Computed values

Q: What does r²SCAN give for Ir1 Te2 Th3 (space group No. 123) (remark: the magnetic order is undecided)?
A: The magnetic moment is 0.19 μB/atom.

Q: What does r²SCAN give for La2 O5 Re1(2 1 1) (space group No. 87)?
A: The ionization energy is 4.75 eV.

Q: What does r²SCAN give for Cu6 Mn1 Nb1 Se8 (space group No. 216)?
A: The bulk modulus B0 is 37 GPa.

Q: What does HSE06 give for SrLaInO4 (space group Pca21)?
A: The computed bandgap energy is 4.34 eV.

Task: estimate the r2SCAN+rVV10 result for Ba1 S1 Se2 (space group No. 113).
Answer: mean atomic volume 27.4 Å³/atom

Q: What does r2SCAN, for the best-conducting or the mean polarisation give for InSnSb (space group Imm2)?
A: The ħω_p of the lowest plasmon (most conductive polarisation or polarisation average) is 13.56 eV.

Task: estimate the r2SCAN+rVV10 result for FeNbTe3 (space group P21/m).
Answer: max. atomic moment 2.85 μB, magnetization 0.00 T and energy of the lowest non-ferromagnetic order relative to the ferromagnetic state -82 meV per magnetic atom

Q: What does HSE06 give for As1 Cd1 Ge1 P1 Sn1 (space group No. 1)?
A: The magnetic moment is 0.00 μB/atom.

Q: What does r2SCAN+rVV10 give for C1 La1 O1(1 1 -1) (space group No. 12)?
A: The surface energy per unit area is 0.76 J/m².

Q: What does r²SCAN give for Mn7 O12 Si1 (space group No. 142)?
A: The computed bandgap energy is 0.39 eV.

Q: What does r²SCAN give for Br2 Ho2 Pt1 (space group No. 166)?
A: The hyperbolic window width ΔE is 0.47 eV, the CIELAB chroma is 14, the L* is 52, the red–green coordinate a* is 14, the b* (yellowness/blueness) is 0.0 and the solar absorptivity of a planar surface is 66 %.

Task: estimate the r²SCAN result for Pd1 Pt2 Si1 (space group No. 63).
Answer: G 41 GPa and modulus of elasticity in tension 117 GPa

Task: estimate the r2SCANh result for Li2CaSiO4 (space group I-42m) (remark: without LO-TO splitting).
Answer: highest Γ-point phonon frequency 901 cm-1

Q: What does Boltzmann equation in r2SCAN+U give for Ca1 Ge2 Ni1 O6 (space group No. 15)?
A: The relative contribution of phonon coherences to the lattice thermal conductivity at room temperature (BTE, r2SCAN+U) is 8.67 % and the mean relative phonon linewidth at room temperature (r2SCAN+U) is 1.8 %.

Q: What does r²SCAN give for Bi1 Se3 Y1 (space group No. 160)?
A: The G is 16 GPa and the modulus of elasticity in tension is 39 GPa.

Task: estimate the r²SCAN result for B3 O6 Sc1 (space group No. 72).
Answer: G 74 GPa and modulus of elasticity in tension 192 GPa

Task: estimate the self-consistent phonons (a learned potential corrected by r2SCAN, on DFT's structure as the potential relaxed it when warm) result for Au1 Zr2 (space group No. 139) (temperature: 300).
Answer: lowest static phonon frequency in the supercell at room temperature (SCPH, r2SCAN-corrected potential) 22 cm-1, static frequency of the softest cell-doubling mode at room temperature (SCPH, r2SCAN-corrected potential) 24 cm-1, static frequency of the lowest Γ-point optical phonon at room temperature from SCPH with an r2SCAN-corrected potential 94 cm-1, σ^A (300 K, SCPH, r²SCAN-corrected MLIP, incl. zero-point motion) 0.28, volume at room temperature from SCPH with an r2SCAN-corrected machine-learned potential 21.30 Å³/atom and SCPH lattice vibrational free energy at room temperature (r2SCAN-corrected machine-learned force field) -51.1 meV atom⁻¹
In the lab, it shows a volume of 20.52 Å³/atom (diffraction).

Q: What does Boltzmann equation in r2SCAN give for lead(IV) sulfide (PbS2) (space group No. 227)?
A: The ratio of maximum to minimum directional lattice thermal conductivity at room temperature from the Boltzmann transport equation with the r2SCAN functional is 1.00, the minimum principal component of κph(300 K) from the BTE at the r²SCAN level is 2.93 W/mK, the average frequency-normalised phonon broadening at room temperature at the r2SCAN level is 4.0 % and the BTE-calculated mean phonon thermal conductivity κph at room temperature using the r²SCAN functional is 2.93 W/mK.

Q: What does r²SCAN give for Cr3 Te6 Tl2 (space group No. 12)?
A: The mean atomic volume is 30.2 Å³/atom.

Task: estimate the r²SCAN result for Nb1 Pd1 Si1 (space group No. 62).
Answer: ΔEf -0.71 eV atom⁻¹

Task: estimate the r²SCAN result for the (3 1 1) surface of polonium dioxide (PoO2) (space group No. 225).
Answer: surface energy per unit area 0.55 J/m²

Task: estimate the Meep, on r2SCAN result for O12 Pu6 U1 (space group No. 148).
Answer: ER of the wire-grid polarizer (WGP) at 248 nm 13.3 dB and wire-grid transmittance T at λ = 248 nm 63 %

Task: estimate the HSE06 result for ScSbTe3 (space group Pnma).
Answer: computed Eg^dir 1.18 eV

Task: estimate the HSE06 result for cubic cadmium peroxide (space group No. 205).
Answer: computed Eg^dir 3.19 eV

Q: What does Boltzmann equation in r2SCAN+rVV10 give for ordered Mg0.75Zn0.25S (space group No. 31) (temperature: 300)?
A: The BTE-calculated mean phonon thermal conductivity κph at room temperature using the r²SCAN functional is 13.51 W/mK, the minimum principal component of κph(300 K) from the BTE at the r²SCAN level is 12.39 W/mK, the ratio of maximum to minimum directional lattice thermal conductivity at room temperature from the Boltzmann transport equation with the r2SCAN functional is 1.14 and the average frequency-normalised phonon broadening at room temperature from r2SCAN including dispersion interactions is 0.8 %.

Task: estimate the HSE06 result for Ir1 S1 Sb1 (space group No. 29).
Answer: computed bandgap energy 1.76 eV

Task: estimate the HSE06 result for bismuth oxyselenide (Bi2O2Se) (space group No. 139).
Answer: computed Eg^dir 2.20 eV

Q: What does strained cells' stresses (r2SCAN) give for Al1 Cu1 S1 Se1 (space group No. 9) (temperature: 600, bands: hse06, carriers: holes, doping: 19)?
A: The longitudinal modulus M passed to AMSET is 127 GPa.

Q: What does r2SCAN+rVV10 give for Mn1 Ra2 S3 (space group No. 62)?
A: The ΔEf is -1.95 eV atom⁻¹.

Task: estimate the r2SCAN, with HSE06's ε∞ result for Mn9 O16 Zn3 (space group No. 115).
Answer: max. Gamma-point phonon frequency (incl. LO/TO splitting) 729 cm-1 and birefringence in the static limit 0.0598

Task: estimate the r²SCAN result for C4 Hf1 Sc5(4 0 1) (space group No. 12).
Answer: surface energy per unit area 1.53 J/m²

Q: What does derived from AMSET without the carriers' screening of phonons (r2SCAN's bands fitted to HSE06's, with spin-orbit coupling), and from the phonons' Boltzmann equation (r2SCAN+D4) give for ordered Bi2Te1.5Se1.5 (space group No. 160)?
A: The figure of merit zT at 600 K and optimal hole doping, with κl scaled from its 300 K value is 0.36.